DFT results

- PdReS<sub>4</sub> [No. 10]: rev-vdW-DF2 volume 17.7 A^3/atom
- α-ScHO2 [Pnma]: GGA-PBE ΔH<sub>f</sub> -2.62 eV per atom [expt.: ScHO2 (orthorhombic): formation enthalpy -1093.3 kJ/mol, or -2.8328 eV/atom (298 K)]
- fluorite-type CoSi<sub>2</sub>: WC DOS near E<sub>F</sub> (about ±0.2 eV) 0.341 states/eV per atom, Fermi-surface average of v<sub>F</sub> 7.562 10⁵ m/s
- CuPt-ordered GaP<sub>0.5</sub>As<sub>0.5</sub>, (0001) in-plane biaxial strain of +0.75%: GGA-PBE hole effective mass (harmonic mean over directions) 0.111 mₑ, strain-induced change in total energy 1.159 meV atom⁻¹, mean in-plane normal stress in the tension-positive convention 1.201 GPa
- CoMnV<sub>2</sub>O<sub>7</sub> [No. 5]: GGA-PBEsol magnetic moment per atom 0.70 μB per atom
- Li<sub>4</sub>Mg [No. 12], (001) in-plane biaxial strain of -3%: LDA (VWN) DOS near E<sub>F</sub> (about ±0.2 eV) 0.492 states/eV per atom
- ordered In<sub>0.5</sub>Ga<sub>0.5</sub>As [No. 156], (11-20) in-plane biaxial strain of -0.75%: HSE06 (remark: doubtful: the step to a band edge, which was taken from another method's bands, may not hold here) calculated smallest valence-to-conduction band gap at the same k-point 0.426 eV [expt.: In0.5Ga0.5As (alloy, F-43m): band gap 0.72 eV (polycrystal, 300 K, direct, n = 5e16 to 2.5e18 cm-3, photoconductivity)]
- WReS<sub>2</sub>Se<sub>2</sub> [No. 6], (001) in-plane biaxial strain of +4.5%: LDA strain-induced change in total energy 39.30 meV atom⁻¹, mean in-plane normal stress in the tension-positive convention 7.565 GPa
- VWO<sub>5</sub> [No. 25]: r²SCAN DOS near E<sub>F</sub> (about ±0.4 eV) 0.188 states/eV per atom, spin polarization ratio near the Fermi energy 31.77 %, largest local magnetic moment (spin contribution) 0.639 Bohr magnetons
- Ti<sub>2</sub>TaVSi<sub>4</sub> [No. 47], under uniaxial strain of -0.75% in the [010] direction: GGA-PBEsol DOS near E<sub>F</sub> (about ±0.2 eV) 0.549 states/eV per atom, strain-induced change in total energy 0.373 meV atom⁻¹, σ (uniaxial, tension positive) -1.233 GPa
- La<sub>2</sub>TiCoO<sub>6</sub> [No. 225], at 8 GPa: MACE-MPA-0 (machine-learned potential) volume 11.8 A^3/atom
- NbW2Si6 [C222], +1% uniaxial strain along [100]: r²SCAN volume 13.8 A^3/atom
- ordered K<sub>0.5</sub>Rb<sub>0.5</sub>H [No. 123]: r²SCAN volume 20.9 A^3/atom
- BaMgHfTiO6 [Pmmm]: SevenNet-l3i5 (machine-learned potential) ΔH<sub>f</sub> -2.87 eV per atom
- TiVO<sub>4</sub> [No. 65], under uniaxial strain of +3% in the [001] direction: PET-OMat-S (machine-learned potential) strain-induced change in total energy 7.291 meV atom⁻¹, σ (uniaxial, tension positive) 7.472 GPa
- TaNb2W3 [Pm]: r²SCAN volume 16.8 A^3/atom
- PtLiSi [No. 216], (001) in-plane biaxial strain of +3%: r²SCAN volume 15.8 A^3/atom
- SrMn<sub>2</sub>As<sub>2</sub> [No. 164], (0001) in-plane biaxial strain of +2%: r²SCAN (remark: not the ground state) calculated E<sub>gap</sub> 0.00 eV
- Ge2N2O [Cmc21], at 4 GPa: GGA-PBE calculated smallest valence-to-conduction band gap at the same k-point 3.300 eV
- SnSi4C5 [P3m1]: GGA-PBEsol lattice parameter along the a axis 3.174 Å, c 13.06 Å, density 4.241 g/cm^3, mean distance to the closest neighbouring atom 1.900 Å, shortest Sn nearest-neighbour distance 2.053 Å, longest Sn–neighbour distance in the first coordination sphere 2.190 Å
- Nb2AsP [Imm2], +1.5% uniaxial strain along [001]: GGA-PBEsol lattice parameter along the a axis 3.345 Å, b 3.385 Å, c 11.62 Å, density 7.364 g/cm^3, mean distance to the closest neighbouring atom 2.546 Å, shortest As nearest-neighbour distance 2.589 Å
- SnCaHf<sub>2</sub>O<sub>6</sub> [No. 38], with the lattice vectors of SnSrHf<sub>2</sub>O<sub>6</sub>: LDA calculated E<sub>gap</sub> 3.22 eV
- Sr<sub>3</sub>CrN<sub>3</sub> [No. 176], under uniaxial strain of +3% in the [0001] direction: SevenNet-l3i5 (machine-learned potential) volume 20.4 A^3/atom
- GaN, sheet: PBEsol+D3(BJ) electron effective mass m* 0.25 mₑ
- VOF3 [Pnc2]: HSEsol calculated E<sub>gap</sub> 3.49 eV
- Sr2Pd2In [C2/c]: r²SCAN lattice parameter along the a axis 10.46 Å, b 6.049 Å, c 8.354 Å, density 6.501 g/cm^3, mean distance to the closest neighbouring atom 2.939 Å, lattice parameter β (conventional cell) 103.7 ° [expt.: a = 10.487, b = 6.035, c = 8.306 Å (Crystal structure determination, on the paper's own axes)]
- 3C-SiC [F-43m]: revPBE (remark: doubtful: it includes the strain energy of another functional's geometry) ΔH<sub>f</sub> -0.27 eV per atom [expt.: formation enthalpy -65.3 kJ/mol (cubic, beta, 298.15 K)]
- Na<sub>2</sub>TaNbO<sub>6</sub> [No. 99]: GGA-PBE frequency of the lowest Γ-point optical mode (negative values denote imaginary frequencies) -111.2 cm-1, orientationally averaged electronic relative permittivity ε<sub>r</sub>,∞ 5.191
- CdMnSe2 [Pm], +1% biaxial strain in the (100) plane: r²SCAN magnetic moment per atom 0.00 μB per atom
- MnCd<sub>2</sub>S<sub>3</sub> [No. 119], with the lattice vectors of MnHg<sub>2</sub>S<sub>3</sub>: HSE06 calculated E<sub>gap</sub> 2.53 eV
- Ga6Al2NP7 [Pm], +0.8% biaxial strain in the (100) plane: GGA-PBE calculated smallest valence-to-conduction band gap at the same k-point 0.762 eV
- PdNiGeSi [Pmn21], -1% biaxial strain in the (100) plane: PET-OMat-S (machine-learned potential) volume 14.4 A^3/atom